Calculated properties

Hf2ZrVTiN5 (space group #44)
functional: PET-OMat-S (machine-learned potential)
enthalpy of formation: -1.6 eV per atom

SnGePCl (space group #31)
functional: PBE+D2
remark: doubtful: it includes the strain energy of another functional's geometry
enthalpy of formation: -0.4 eV per atom

In2Al3Sb5 (space group R3m)
functional: DFT (PBEsol)
enthalpy of formation: -0.1 eV per atom

HfPtSe2Te2 (space group #6)
functional: DFT-LDA
remark: doubtful: it includes the strain energy of another functional's geometry
enthalpy of formation: -0.7 eV per atom

ilmenite CdTiO3 (space group R-3)
functional: DFT-LDA
enthalpy of formation: -2.6 eV per atom
observed: formation enthalpy = -1231 kJ/mol (298 K, Barin's thermochemical tables)

MgSn2O5 (space group #63)
functional: DFT-LDA
enthalpy of formation: -2.2 eV per atom

AuInSeTe (space group #160)
functional: PBEsol+D3(BJ)
remark: doubtful: it includes the strain energy of another functional's geometry
enthalpy of formation: -0.1 eV per atom

ZnNi2O4 (space group #227)
functional: DFT-LDA
enthalpy of formation: -1.3 eV per atom

Bi3SbSeTe5 (space group #8)
functional: DFT-LDA
remark: doubtful: it includes the strain energy of another functional's geometry
enthalpy of formation: -0.2 eV per atom

HfW2ZrSi4 (space group Pm)
functional: r2SCAN meta-GGA
enthalpy of formation: -0.4 eV per atom

PbSiGeC (space group I212121)
functional: DFT (PBE)
remark: doubtful: it includes the strain energy of another functional's geometry
enthalpy of formation: 0.6 eV per atom

Li2TaNbO6 (space group #148)
functional: SevenNet-l3i5 (machine-learned potential)
enthalpy of formation: -2.6 eV per atom